Computed values

| Compound | Space group | System | Functional | Remark | Mean atomic volume [A^3/atom] | measured |
|---|---|---|---|---|---|---|
| Al3AuCu2Zr3 | P-62m | - | HSE06 hybrid DFT | - | 17.3 | - |
| NdCsS2 | P63/mmc | external pressure of 3 GPa | GGA-PBEsol | - | 27.8 | - |
| Y4Si3Ge | Cm | - | PET-OMat-S (machine-learned potential) | - | 22.0 | - |
| Sn3Ge2Te10 | P-3m1 | - | r²SCAN+rVV10 | doubtful: it relaxed to a cell whose proportions differ from the given one's by over 8% | 30.0 | - |
| W2IrPt | P4/mmm | - | GGA-PBEsol | - | 14.9 | - |
| ScYN2 | Pmmn | +1.5% biaxial strain parallel to (001) | GGA-PBEsol | - | 13.0 | - |
| fergusonite NbYO4 | - | - | PET-OMAD-S (machine-learned potential) | - | 12.1 | volume 12.36 Å³/atom (diffraction) |
| In7P2Sb5 | R3m | - | r2SCAN meta-GGA | - | 32.4 | - |
| MoWY2 | P4mm | - | r²SCAN+SOC | - | 23.2 | - |
| Ir3SrB2 | P6/mmm | - | MACE-MPA-0 (machine-learned potential) | - | 13.9 | - |
| AlScCdSe3Te | P1 | - | GGA-PBEsol | - | 28.3 | - |
| CsKBe2Br6 | Cm | +0.75% biaxial strain in the (100) plane | SevenNet-l3i5 (machine-learned potential) | - | 35.7 | - |